First-principles data

ScInGa2N4 (Pm), +4.5% uniaxial strain along [100]; HSE06; calculated minimum vertical band gap 2.290 eV
Zn2GaIn3O8 (R-3m), -2.4% biaxial strain in the (0001) plane; PBEsol; V/N 11.7 Å^3/atom
manganese(II) niobate (P42/mnm, tetragonal); PBEsol; magnetic moment 0.56 μB/atom
trivanadium silicide (P63/mmc, hexagonal); rSCAN; DOS near E_F (about ±0.2 eV) 0.817 states/eV per atom; spin polarisation in the vicinity of the Fermi level -22.87 %; maximum site-projected spin moment 0.326 μB
AlAs3Ga2 (Cc, monoclinic); PBEsol; CBM effective mass 0.06 m_e
magnesium silicon arsenide (Pna21, orthorhombic); PBE; V/N 24.5 Å^3/atom
As2B3Sb (Imm2, orthorhombic); PBEsol; hole conductivity effective mass (directional harmonic mean) 0.229 m_e
SSeTi, 2D form; HSE06; calculated minimum vertical band gap 1.698 eV
ordered MgS0.8Te0.2 (I-4m2, tetragonal); PET-MAD-S 1.6 (machine-learned potential); bulk modulus K 53 GPa
Au2HgSiTe4 (I-42m, tetragonal); PBE; V/N 31.9 Å^3/atom
MgN4Si2Zn (P21, monoclinic), -4.5% uniaxial deformation along [001], cell otherwise fixed; MACE-MPA-0 (machine-learned potential); strain-induced change in total energy 23.01 meV atom⁻¹; uniaxial normal stress (compression negative) -15.82 GPa
CoRuSi2 (P21, monoclinic); MACE-MPA-0 (machine-learned potential); G_Hill 119.6 GPa; polycrystalline Young's modulus (Hill) 303.2 GPa; Poisson's ratio (Voigt–Reuss–Hill average) 0.268; polycrystalline longitudinal sound velocity 7.120 km s⁻¹; speed of sound (shear waves, polycrystal) 4.010 km s⁻¹; Debye temperature from elastic constants 579.1 K
BiS3Sb, 2D form; LDA; average in-plane Young's modulus Y_2D 76.09 N/m
CSeSnZn (I212121, orthorhombic); PBEsol+U; V/N 18.8 Å^3/atom
body-centered cubic elemental potassium; r²SCAN; V/N 76.0 Å^3/atom [expt.: volume 72.23 Å³/atom (78 K, diffraction)]
Al2FeLa3O9 (P4/mmm, tetragonal), 8 GPa; PBEsol; DOS near E_F (about ±0.4 eV) 0.177 states/eV per atom; spin polarisation in the vicinity of the Fermi level -60.02 %
Ni2SSc2Sn (R3m, rhombohedral), +1% (0001) biaxial strain; PBEsol; unit-cell parameter a 4.203 Å; lattice constant c 20.07 Å; mass per unit volume 5.811 g/cm³; mean NN distance 2.441 Å; shortest center-to-vertex distance in the S coordination polyhedron 2.324 Å; first-shell S bond distance (max.) 2.978 Å
WMoS2Se2, sheet; Stillinger-Weber (force field); lowest optical phonon frequency at Γ (imaginary shown as negative) 126.9 cm-1
AlCu2Ni (Cmmm, orthorhombic), +1.5% (010) biaxial strain; PBE; unit-cell parameter a 5.161 Å; unit-cell edge length b 6.946 Å; lattice constant c 2.757 Å; mass per unit volume 7.151 g/cm³; mean NN distance 2.565 Å; shortest center-to-vertex distance in the Al coordination polyhedron 2.565 Å
N2ScTa (P63/mmc, hexagonal); PBE; DOS near E_F (about ±0.2 eV) 0.016 states/eV per atom
NiPdSi2 (P4mm, tetragonal), 3 GPa; r²SCAN; DOS near E_F (about ±0.2 eV) 0.259 states/eV per atom; average Fermi velocity 6.682 10⁵ m/s
C3HfN3Ti5 (Cm, monoclinic), +2.4% (100) biaxial strain; GFN1-xTB (tight binding); V/N 10.1 Å^3/atom
FeRu (P4/nmm, tetragonal), +3% (001) biaxial strain; PBEsol; calculated band gap E_g 0.00 eV
Al2Cs2O3S (R-3m, rhombohedral), under biaxial strain of +1.5% in the (0001) plane, other dimensions fixed; LDA; hole conductivity effective mass (directional harmonic mean) 1.820 m_e